As measured, SnTe (Fm-3m) has a C44 of 9.69 GPa (298 K). Within r2SCAN+D4, cubic tin telluride is found to have an elastic constant C33 of 133 GPa, an elastic constant C44 of 18.3 GPa and an elastic constant C66 of 18.3 GPa. BaLa2In2Se7 [Pbam, no. 55] (geometry: r2SCAN-rVV10) was studied in DD-RSH-CAM with spin-orbit coupling, where its calculated energy gap equals 1.7 eV. Within BLYP, A15 V3Si [Pm-3n] is found to have a total magnetic moment per atom of 0.0 μB/atom. In experiments on Ba2YCu3O7 (Pmmm), the volume is 13.30 Å³/atom (diffraction). Within BEEF-vdW, Ba2YCu3O7 [Pmmm] is found to have a cell volume per atom of 14 Å^3/atom. Experiment gives Gd(NO3)(OH)2 (P21) a volume of 10.11 Å³/atom (296 K, diffraction). Gd(NO3)(OH)2 [P2_1, no. 4] was studied in r2SCAN0, where its cell volume per atom equals 10 Å^3/atom. In the lab, NiSi (Pnma) shows a = 5.18, b = 3.34, c = 5.62 Å (diffraction, on the paper's own axes). Within PBE, MnP-type NiSi [Pnma] is found to have an a-axis lattice constant of 5.181 Å, a lattice parameter b of 3.364 Å and a cell parameter along the c axis of 5.614 Å. As measured, Ba5(BO3)3F (Pnma) has a volume of 16.12 Å³/atom (293 K, diffraction). Ba5(BO3)3F [Pnma, no. 62] was studied in B3LYP, where its cell volume per atom equals 17 Å^3/atom. Within PBE0, NaCeP2Se6 [P21/c] is found to have a calculated Eg (direct) of 3.74 eV. RbCaF3 [Pm-3m] was studied in revPBE, where its elastic constant C33 equals 83.2 GPa, its elastic constant C44 equals 19.7 GPa and its elastic constant C66 equals 19.7 GPa. Experimentally, GaP (F-43m) has a zone-centre TO phonon of 366 cm⁻¹ (300 K, Raman). Within HSE06+D3, zinc-blende gallium phosphide is found to have a TO phonon frequency at Γ of 378 1/cm. BaCoF4 [Cmc2_1, no. 36] was studied in RPBE (remark: in its own antiferromagnetic order), where its total magnetic moment per atom equals 0.0 μB/atom. Measurements on Y3Al5O12 (Ia-3d) find a bulk modulus of 187 GPa (garnet, single crystal, from measured elastic constants, Brillouin scattering). Within HSEsol, YAG garnet is found to have a compression modulus of 195 GPa. K3NaSn3Se8 [P4/nbm, no. 125] was studied in HSE06+D3, where its calculated Eg (direct) equals 2.44 eV. Within optB88-vdW, AlB2-type ScB2 [P6/mmm] is found to have an elastic constant C33 of 375 GPa, an elastic constant C44 of 181 GPa and an elastic constant C66 of 220 GPa. In the lab, AlVTe2O8 (P21/c) shows a band gap of 2.9 eV (UV-vis diffuse reflectance). AlVTe2O8 [P2_1/c, no. 14] (geometry: r2SCAN-rVV10) was studied in B3LYP, where its calculated energy gap equals 4.3 eV. When AgBiP2Se6 (R-3) is measured, a = 6.652, c = 39.615 Å (293 K, diffraction). Within r²SCAN, AgBiP2Se6 [R-3, no. 148] is found to have an a-axis lattice constant of 6.711 Å and a cell parameter along the c axis of 41.838 Å.